Computed values

InPt₂Sc (space group Fm3̄m) was studied in r2SCAN meta-GGA, where its lattice constant a equals 6.556 Å, its density equals 12.96 g/cm³ and its mean distance to the nearest neighbour equals 2.839 Å. Experiment gives unstrained ZrB2 (C32, P6/mmm) a = 3.18, c = 3.54 Å. Experiment gives unstrained ZrB2 (P6/mmm) a density of 6.08 g/cm³. Within DFT (PBEsol), AlB2-type ZrB2 (space group P6/mmm) (-0.8% biaxial strain in the (11-20) plane) is found to have a lattice constant a of 3.138 Å, a lattice constant c of 3.478 Å, a density of 6.283 g/cm³, a mean distance to the nearest neighbour of 2.040 Å, a shortest distance from B to its first shell of neighbours of 1.806 Å and a longest distance from B to its first shell of neighbours of 1.822 Å. In the lab, unstrained Na3P (DO18, P63/mmc) shows a = 4.99, c = 8.82 Å. In the lab, unstrained Na3P (Na3As type, P63/mmc) shows a density of 1.74 g/cm³ (298 K). Within DFT (PBEsol), hexagonal Na3P (space group P63/mmc) (-1% biaxial strain in the (0001) plane) is found to have a lattice constant a of 4.866 Å, a lattice constant c of 8.770 Å, a density of 1.846 g/cm³, a mean distance to the nearest neighbour of 2.852 Å, a shortest distance from Na to its first shell of neighbours of 2.809 Å and a longest distance from Na to its first shell of neighbours of 3.180 Å. As measured, MgF2 (rutile, P42/mnm) at ambient pressure has a = 4.64, c = 3.06 Å. As measured, MgF2 (sellaite, P42/mnm) at ambient pressure has a density of 3.15 g/cm³ (given as specific gravity). Within DFT (PBEsol), rutile MgF₂ (at 6 GPa) is found to have a lattice constant a of 4.538 Å, a lattice constant c of 3.011 Å, a density of 3.337 g/cm³, a mean distance to the nearest neighbour of 1.941 Å, a shortest distance from Mg to its first shell of neighbours of 1.941 Å and a longest distance from Mg to its first shell of neighbours of 1.968 Å. In the lab, CdSe (F-43m) shows a = 6.07 Å (cubic) and a density of 5.74 g/cm³ (zincblende, 300 K). zinc-blende CdSe (space group F-43m) was studied in r2SCAN meta-GGA, where its lattice constant a equals 6.138 Å, its density equals 5.496 g/cm³, its mean distance to the nearest neighbour equals 2.658 Å and its shortest distance from Cd to another atom equals 2.658 Å. In the lab, Hf (hcp (A3), P63/mmc) at ambient pressure shows a = 3.188, c = 5.044 Å (293 K). In the lab, Hf (hex, P63/mmc) at ambient pressure shows a density of 13.1 g/cm³. hcp Hf (space group P6₃/mmc) (at 4.5 GPa) was studied in DFT (PBEsol), where its lattice constant a equals 3.115 Å, its lattice constant c equals 4.942 Å, its density equals 14.28 g/cm³, its mean distance to the nearest neighbour equals 3.056 Å, its shortest distance from Hf to its first shell of neighbours equals 3.056 Å and its longest distance from Hf to its first shell of neighbours equals 3.115 Å. When Pt5La (P6/mmm) is measured, a = 5.393, c = 4.381 Å (polycrystal, X-ray diffraction). Within DFT (PBEsol), Pt₅La (space group P6/mmm) is found to have a lattice constant a of 5.379 Å, a lattice constant c of 4.377 Å, a density of 16.87 g/cm³ and a mean distance to the nearest neighbour of 2.754 Å. Measurements on HfN (cubic, Fm-3m) at ambient pressure find a = 4.51 Å (combustion-synthesized powder). Measurements on HfN (fcc, Fm-3m) at ambient pressure find a density of 13.84 g/cm³ (theoretical density). rock-salt HfN (space group Fm-3m) (at 4.5 GPa) was studied in DFT (PBEsol), where its lattice constant a equals 4.479 Å, its density equals 14.23 g/cm³, its mean distance to the nearest neighbour equals 2.239 Å, its shortest distance from Hf to its first shell of neighbours equals 2.239 Å, its longest distance from Hf to its first shell of neighbours equals 2.239 Å and its change in volume equals -1.521 %. Measurements on InN (P63mc) find a = 3.545, c = 5.703 Å (wurtzite) and a density of 6.88 g/cm³ (hexagonal, 298 K). wurtzite InN (space group P63mc) was studied in DFT (PBEsol), where its lattice constant a equals 3.531 Å, its lattice constant c equals 5.703 Å, its density equals 6.947 g/cm³, its mean distance to the nearest neighbour equals 2.152 Å, its shortest distance from In to its first shell of neighbours equals 2.152 Å and its longest distance from In to its first shell of neighbours equals 2.161 Å. Experimentally, AgY (Pm-3m) has a = 3.619 Å (300 K). Within DFT (PBEsol), AgY (space group Pm3̄m) is found to have a lattice constant a of 3.581 Å, a density of 7.112 g/cm³, a mean distance to the nearest neighbour of 3.102 Å and a mean distance from Ag to its 8 nearest neighbours of 3.102 Å. Experimentally, Ga3Nb (I4/mmm) has a = 3.79, c = 8.731 Å (D022). Within DFT (PBEsol), TiAl3-type Ga₃Nb is found to have a lattice constant a of 3.772 Å, a lattice constant c of 8.672 Å, a density of 8.129 g/cm³ and a mean distance to the nearest neighbour of 2.667 Å. Experiment gives Au2S (Pn-3m) at ambient pressure a = 5.021 Å (diffraction). Experiment gives Au2S (cubic, Pn-3m) at ambient pressure a density of 11 g/cm³ (298 K). Au₂S (space group Pn3̄m) (at 1 GPa) was studied in r2SCAN meta-GGA, where its lattice constant a equals 5.255 Å, its density equals 9.751 g/cm³, its mean distance to the nearest neighbour equals 2.275 Å, its shortest distance from S to its first shell of neighbours equals 2.275 Å, its longest distance from S to its first shell of neighbours equals 2.275 Å and its change in volume equals -1.209 %. Within DFT (PBEsol), ordered Cd₀.₅Zn₀.₅Se (space group P4̄m2) is found to have a lattice constant a of 4.124 Å, a lattice constant c of 5.916 Å, a density of 5.541 g/cm³, a mean distance to the nearest neighbour of 2.500 Å, a shortest distance from Zn to its first shell of neighbours of 2.459 Å and a longest distance from Zn to its first shell of neighbours of 2.459 Å. In the lab, Rh (Fm-3m) shows a = 3.805 Å (fcc) and a density of 12.41 g/cm³ (at STP). Within DFT (PBEsol), Rh (space group Fm-3m) is found to have a lattice constant a of 3.779 Å, a density of 12.66 g/cm³, a mean distance to the nearest neighbour of 2.672 Å and a mean distance from Rh to its 12 nearest neighbours of 2.672 Å. Experiment gives AlLiGe (F-43m) a = 5.98 Å (cubic, X-ray diffraction). Within DFT (PBEsol), half-Heusler AlLiGe is found to have a lattice constant a of 5.956 Å, a density of 3.350 g/cm³ and a mean distance to the nearest neighbour of 2.579 Å. Experimentally, BN (cubic (fcc), F-43m) at ambient pressure has a = 3.615 Å. Experimentally, BN (cubic, zinc blende, F-43m) at ambient pressure has a density of 3.4863 g/cm³ (X-ray diffraction). BN (space group F4̄3m) (at 8 GPa) was studied in DFT (PBEsol), where its lattice constant a equals 3.583 Å, its density equals 3.583 g/cm³, its mean distance to the nearest neighbour equals 1.552 Å, its shortest distance from N to its first shell of neighbours equals 1.552 Å, its longest distance from N to its first shell of neighbours equals 1.552 Å and its change in volume equals -1.980 %. In the lab, unstrained ZnS (zinc blende, F-43m) shows a = 5.42 Å (300 K). In the lab, unstrained ZnS (α, cubic, F-43m) shows a density of 4.09 g/cm³ (293 K). Within DFT (PBEsol), zinc-blende ZnS (space group F-43m) (-0.5% uniaxial strain along [111]) is found to have a lattice constant a of 5.354 Å, a density of 4.217 g/cm³, a mean distance to the nearest neighbour of 2.316 Å, a shortest distance from Zn to its first shell of neighbours of 2.316 Å, a longest distance from Zn to its first shell of neighbours of 2.319 Å and a mean transverse strain of 0.123 %. When SiO2 (Cc) is measured, a = 18.49, b = 4.991 Å (single crystal, single-crystal X-ray diffraction, on the paper's own axes). When SiO2 (tridymite (monoclinic), Cc) at ambient pressure is measured, the density is 2.27 g/cm³. Within r2SCAN meta-GGA, SiO₂ (space group Cc) (at 9 GPa) is found to have a lattice constant a of 4.764 Å, a lattice constant b of 7.776 Å, a lattice constant c of 7.731 Å, a density of 2.804 g/cm³, a mean distance to the nearest neighbour of 1.595 Å and a shortest distance from O to its first shell of neighbours of 1.585 Å. Measurements on RbN3 (I4/mcm) find a density of 2.788 g/cm³ (293 K). RbN₃ (space group P4/mmm) was studied in r2SCAN meta-GGA, where its lattice constant a equals 3.740 Å, its lattice constant c equals 5.572 Å, its density equals 2.717 g/cm³, its mean distance to the nearest neighbour equals 1.660 Å, its shortest distance from N to its first shell of neighbours equals 1.182 Å and its longest distance from N to its first shell of neighbours equals 1.182 Å. Within DFT (PBEsol), AlBNP (space group P3m1) (at 4 GPa) is found to have a lattice constant a of 3.136 Å, a lattice constant c of 5.270 Å, a density of 3.063 g/cm³, a mean distance to the nearest neighbour of 1.756 Å, a shortest distance from N to its first shell of neighbours of 1.584 Å and a longest distance from N to its first shell of neighbours of 1.584 Å. VWC₂ (space group Pmm2) was studied in DFT (PBEsol), where its lattice constant a equals 2.757 Å, its lattice constant b equals 2.852 Å, its lattice constant c equals 4.924 Å, its density equals 11.10 g/cm³ and its mean distance to the nearest neighbour equals 2.135 Å. In experiments on AlRu2Nb (Fm-3m) at ambient pressure, a = 6.135 Å (diffraction). Within DFT (PBEsol), Heusler AlRu₂Nb (at 6 GPa) is found to have a lattice constant a of 6.077 Å, a density of 9.530 g/cm³, a mean distance to the nearest neighbour of 2.631 Å, a shortest distance from Nb to its first shell of neighbours of 2.631 Å, a longest distance from Nb to its first shell of neighbours of 2.631 Å and a change in volume of -2.251 %. Experiment gives CuTi (P4/nmm) a = 3.12, c = 5.9 Å (γ, B11). Experiment gives CuTi (amorphous) a density of 6.25 g/cm³. Within DFT (PBEsol), gamma-CuTi is found to have a lattice constant a of 3.078 Å, a lattice constant c of 5.834 Å, a density of 6.694 g/cm³ and a mean distance to the nearest neighbour of 2.565 Å. When Mg2Ge (Fm-3m) is measured, a = 6.378 Å (300 K) and the density is 3.08 g/cm³ (antifluorite). Within DFT (PBEsol), cubic Mg₂Ge is found to have a lattice constant a of 6.363 Å, a density of 3.127 g/cm³, a mean distance to the nearest neighbour of 2.755 Å, a shortest distance from Mg to its first shell of neighbours of 2.755 Å and a longest distance from Mg to its first shell of neighbours of 2.755 Å. When unstrained Zr2N2S (P-3m1) is measured, a = 3.605, c = 6.412 Å (diffraction). Within DFT (PBEsol), Zr2N2S (space group P-3m1) (-1% biaxial strain in the (0001) plane) is found to have a lattice constant a of 3.557 Å, a lattice constant c of 6.422 Å, a density of 5.723 g/cm³, a mean distance to the nearest neighbour of 2.241 Å, a shortest distance from N to its first shell of neighbours of 2.104 Å and a longest distance from N to its first shell of neighbours of 2.186 Å. In the lab, TaC (Fm-3m) shows a = 4.45 Å and a density of 14.5 g/cm³ (cubic, 293 K). cubic TaC was studied in DFT (PBEsol), where its lattice constant a equals 4.439 Å, its density equals 14.65 g/cm³, its mean distance to the nearest neighbour equals 2.219 Å, its shortest distance from Ta to its first shell of neighbours equals 2.219 Å and its longest distance from Ta to its first shell of neighbours equals 2.219 Å. Experimentally, TiSi2 (Fddd) has a = 4.8, b = 8.268, c = 8.552 Å (diffraction, on the paper's own axes). Experimentally, unstrained TiSi2 (C54, Fddd) has a density of 4.126 g/cm³ (X-ray). Within DFT (PBEsol), C54 TiSi₂ (space group Fddd) (+1.5% uniaxial strain along [010]) is found to have a lattice constant a of 4.753 Å, a lattice constant b of 8.300 Å, a lattice constant c of 8.498 Å, a density of 4.123 g/cm³, a mean distance to the nearest neighbour of 2.524 Å and a shortest distance from Si to its first shell of neighbours of 2.517 Å. Experimentally, Ge (Fd-3m) has a = 5.658 Å (diamond, 298 K) and a density of 5.36 g/cm³ (diamond, 293 K). Within DFT (PBEsol), diamond-cubic Ge (space group Fd3̄m) is found to have a lattice constant a of 5.674 Å, a density of 5.282 g/cm³ and a mean distance to the nearest neighbour of 2.457 Å. Measurements on Pd3La (Pm-3m) find a = 4.225 Å (diffraction). Within DFT (PBEsol), L12 Pd₃La is found to have a lattice constant a of 4.151 Å, a density of 10.64 g/cm³, a mean distance to the nearest neighbour of 2.935 Å, a shortest distance from Pd to its first shell of neighbours of 2.935 Å and a longest distance from Pd to its first shell of neighbours of 2.935 Å. In experiments on GaP (F-43m) at ambient pressure, a = 5.45 Å (300 K) and the density is 4.13 g/cm³ (theoretical density). Within DFT (PBEsol), zinc-blende GaP (space group F4̄3m) (at 0.5 GPa) is found to have a lattice constant a of 5.429 Å, a density of 4.180 g/cm³, a mean distance to the nearest neighbour of 2.351 Å, a shortest distance from Ga to its first shell of neighbours of 2.351 Å, a longest distance from Ga to its first shell of neighbours of 2.351 Å and a change in volume of -0.569 %. In experiments on C (lonsdaleite, P63/mmc), the density is 3.51 g/cm³. Within rev-vdW-DF2, C (space group R3̄m) is found to have a lattice constant a of 2.465 Å, a lattice constant c of 20.24 Å, a density of 2.247 g/cm³, a mean distance to the nearest neighbour of 1.423 Å, a shortest distance from C to its first shell of neighbours of 1.423 Å and a longest distance from C to its first shell of neighbours of 1.423 Å. Experimentally, V (Im-3m) has a = 3.03 Å (bcc) and a density of 6100 kg/m³ (at STP). body-centered cubic V was studied in DFT (PBEsol), where its lattice constant a equals 2.960 Å, its density equals 6.525 g/cm³, its mean distance to the nearest neighbour equals 2.563 Å and its mean distance from V to its 8 nearest neighbours equals 2.563 Å.